First-principles data

Experimentally, GaN (P63mc) at ambient pressure has a volume of 11.52 Å³/atom (diffraction). Calculations on zinc-blende GaN [F-43m] (at 6 GPa) with r²SCAN yield a V/N of 11.4 Å³/atom. With PET-OMat-S (machine-learned potential), we obtain for PdNiZn2 [Pmmm] (+2.4% shear strain between [100] and [001]) an energy relative to the unstrained structure of 1.497 meV per atom and a τ_shear of 1.479 GPa. Calculations on Mg2ZnO3 [P-3m1] (+0.8% uniaxial strain along [0001]) with PBEsol (remark: without LO-TO splitting) yield an ω_max(Γ) of 608 cm-1. With LDA, we obtain for Mo3WSe8 [Imm2] (remark: doubtful) an effective mass of electrons of 0.61 m_0. With PBE+D3(BJ), we obtain for cubic BaCd4La [F-43m, no. 216] (+1.5% [001] uniaxial strain) an average DOS within approximately ±0.2 eV of the Fermi level of 0.683 states/eV per atom. Calculations on cubic BaTaO3 [Pm-3m, no. 221] (same cell size and shape as BaPaO3) with PBEsol yield a bulk modulus of 43 GPa. Calculations on orthorhombic PdPt2Te3 [Cmc21, no. 36] ((001) in-plane biaxial strain of -2%) with PBE yield a maximum first-shell Pd–neighbour separation r_max of 2.914 Å and an out-of-plane strain normal to (001) of 2.406 %. With PBE, we obtain for hexagonal Ga2AlN3 [P63mc, no. 186] a unit-cell edge length a of 3.187 Å, a unit-cell edge length c of 15.53 Å, a crystallographic density Dx of 5.066 g/cm^3 and a mean nearest-neighbour distance of 1.934 Å.